At the DD-RSH-CAM level, Sr2H3Br (P-3m1) (on the lattice of Ba2H3Br) shows a theoretical direct band gap of 3.834 eV.
According to BEEF-vdW, HfSn2PtS8 (C2/m) (-1.5% (100) biaxial strain) has a theoretical direct band gap of 0.865 eV.
At the HSE06 level, YTeI (P4/nmm) shows a theoretical direct band gap of 1.792 eV.
At the TASK level, Zr3S5Se (Cm) (on the lattice of Sn3S5Se) shows a theoretical direct band gap of 1.679 eV.
At the HSE06 level, ZnIn2SiN4 (I-42m) shows a theoretical direct band gap of 2.328 eV.
According to HSE06, ordered ZnS0.4Se0.6 (R3m) has a theoretical direct band gap of 2.515 eV. Measurements on ZnS0.4Se0.6 (alloy, F-43m) find a band gap of 2.83 eV (film, optical transmittance).
According to PBE0-1/3, Cs2LiAlCl6 (Fm-3m) (at 0.5 GPa) has a theoretical direct band gap of 6.843 eV.
According to r²SCAN, Mg2Zn2Se3Te (C2) (keeping the Cd2Zn2Se3Te lattice) has a theoretical direct band gap of 2.217 eV.
At the r²SCAN level, Ga2Al5As2Sb5 (R3m) shows a theoretical direct band gap of 0.707 eV.
According to HISS+SOC, ordered InAs0.8Sb0.2 (I-4m2) (uniaxially strained by +1.6% along [001]) has a theoretical direct band gap of 0.343 eV, a strain energy per atom of 1.444 meV atom⁻¹ and a uniaxial tensile stress (negative in compression) of 1.010 GPa.
According to HSE06, BeAg2GeTe3Se (P1) has a theoretical direct band gap of 1.324 eV and an orientationally averaged effective hole mass (harmonic average) of 0.246 m0.
At the HSE06 level, Au2CdSiSeTe3 (Cm) (keeping the Ag2CdSiSeTe3 lattice) shows a theoretical direct band gap of 0.405 eV.
At the optPBE-vdW level, ordered Ge0.375Si0.625 (R3m) shows a theoretical direct band gap of 0.686 eV.
According to optB88-vdW, SrP (Immm) (remark: doubtful: the gap is so narrow that the bands may be crossed or inverted) has a theoretical direct band gap of 0.745 eV.
According to BLYP, BiSeO (I4/mmm) has a theoretical direct band gap of 0.668 eV.
At the HSE06 level, RaInO6I (P312) (keeping the RaAlO6I lattice) shows a theoretical direct band gap of 4.662 eV.